Calculated properties

Within PBEsol, Ba4SbAs3O14 (space group C2/m, no. 12) is found to have a polycrystalline transverse sound velocity of 3.486 km/s and an elastic-constant Debye temperature TD of 485.5 K. ordered Sr0.5Ca0.5AgGa (space group P-3m1, no. 164) was studied in HSE06 (remark: without LO-TO splitting), where its highest-frequency Γ mode without LO–TO splitting equals 190 cm^-1. Within r²SCAN+SOC, Hf3ZrCN3 (space group Pm-3m, no. 221) (+0.8% (110) biaxial strain) is found to have a near-Fermi-level density of states (DOS, window half-width ≈ 0.2 eV) of 0.273 states/eV per atom. Within r2SCAN, lead metastannate (space group R-3, no. 148) (remark: doubtful) is found to have an atomic volume of 17.2 A^3/atom. When PbSnO3 (Fd-3m) is measured, the volume is 15.39 Å³/atom (diffraction). Na2RhO2F (space group P-3m1, no. 164) was studied in PBEsol, where its wavenumber of the lowest-lying optical phonon at the Brillouin zone centre (negative if imaginary) equals 115.9 cm^-1, its κl,avg (300 K) equals 17.60 W m⁻¹ K⁻¹, its in-plane (⊥ c) lattice thermal conductivity at room temperature equals 23.98 W m⁻¹ K⁻¹, its lattice thermal conductivity κL along c at room temperature equals 4.826 W m⁻¹ K⁻¹, its orientation-averaged phonon thermal conductivity at room temperature for isotopically pure material equals 17.61 W m⁻¹ K⁻¹ and its average ε∞ equals 4.929. ordered Sn0.1Si0.9 (space group Imm2, no. 44) was studied in r2SCAN (remark: doubtful), where its effective mass of electrons equals 0.27 m₀. Within PET-OMat-S+D3(BJ) (machine-learned potential), HgMg3Se3Te (space group P3m1) (-2.4% biaxial strain in the (11-20) plane) is found to have an atomic volume of 27.6 A^3/atom. Within PBEsol, ordered In0.5Al0.5Bi (space group Pmmn, no. 59) is found to have a near-Fermi-level density of states (DOS, window half-width ≈ 0.2 eV) of 0.412 states/eV per atom. Within r2SCAN, HfVTi2N4 (space group Pmm2, no. 25) is found to have a density ρ of 8.057 g cm⁻³, an average nearest-neighbor distance of 2.121 angstrom, a lattice constant a of 2.953 angstrom, a lattice constant b of 5.220 angstrom, a c of 5.097 angstrom and a mean bond length between the V site and its 6 nearest neighbours of 2.132 angstrom. Within HSE06, MnZrF6 (space group Fm-3m) (on the lattice of MnTiF6) is found to have a theoretical VBM–CBM gap of 4.90 eV. ordered Cd0.75Zn0.25Te (space group Pmm2, no. 25) was studied in HSE06, where its density ρ equals 5.631 g cm⁻³, its average nearest-neighbor distance equals 2.754 angstrom, its lattice constant a equals 4.556 angstrom, its lattice constant b equals 9.134 angstrom, its c equals 6.470 angstrom and its mean bond length between the Zn site and its 4 nearest neighbours equals 2.688 angstrom. Ti2Ge5C7 (space group R3m, no. 160) (+1.2% (0001) biaxial strain) was studied in WC, where its theoretical Eg (direct) equals 1.524 eV. Within HSE06, Ta3W2Mo (space group Cmmm, no. 65) is found to have an aggregate compressional wave velocity VP of 4.606 km/s, a polycrystalline transverse sound velocity of 2.100 km/s and an elastic-constant Debye temperature TD of 275.7 K. Co2Ga2Ge (space group P-3m1, no. 164) was studied in TM (remark: doubtful: the cell isn't fully relaxed), where its atomic volume equals 13.2 A^3/atom. Within LDA, TaAl2Cu (space group P4/mmm, no. 123) is found to have a wavenumber of the lowest-lying optical phonon at the Brillouin zone centre (negative if imaginary) of 141.1 cm^-1. Within LDA, SrMgPO4F (space group C2/c, no. 15) is found to have an effective mass of electrons of 0.46 m₀.